r2SCAN gives Nd4B4O11F2 in C2/c a splitting of the top two valence bands of 0.00 eV.
r2SCAN shifted to the HSE06 gap predicts that rhombohedral LuO6SbSr2 in No. 148 has a photon energy at which the direct absorption coefficient reaches 1 μm⁻¹ of 5.76 eV, a theoretical absorption edge offset above Eg of 0.22 eV, a photon energy at which the direct absorption coefficient reaches 10 μm⁻¹ of 6.39 eV, a direct absorption coefficient at 589 nm of 0.00 per μm and a η_max of an ideal 0.5 μm thick solar cell (direct transitions only) of 0.0 %.
Experiment gives LuBi (Fm-3m) a band gap of 0 eV (metallic, no gap). HSE06 gives rock-salt LuBi in Fm-3m a theoretical E_gap with SO coupling of 0.00 eV.
r2SCAN+rVV10 gives monoclinic Se4VZr in No. 12 a zirconium electric field gradient (Vzz) of -4.42 ×10²¹ V/m², an asymmetry parameter of the electric field gradient at Zr of 0.73, a magnitude of e²qQ/h at the Zr site of 18.8 MHz, a max. NQR freq. (Zr) of 5.20 MHz, a vanadium electric field gradient (Vzz) of -2.61 ×10²¹ V/m² and an asymmetry parameter of the electric field gradient at V of 0.55.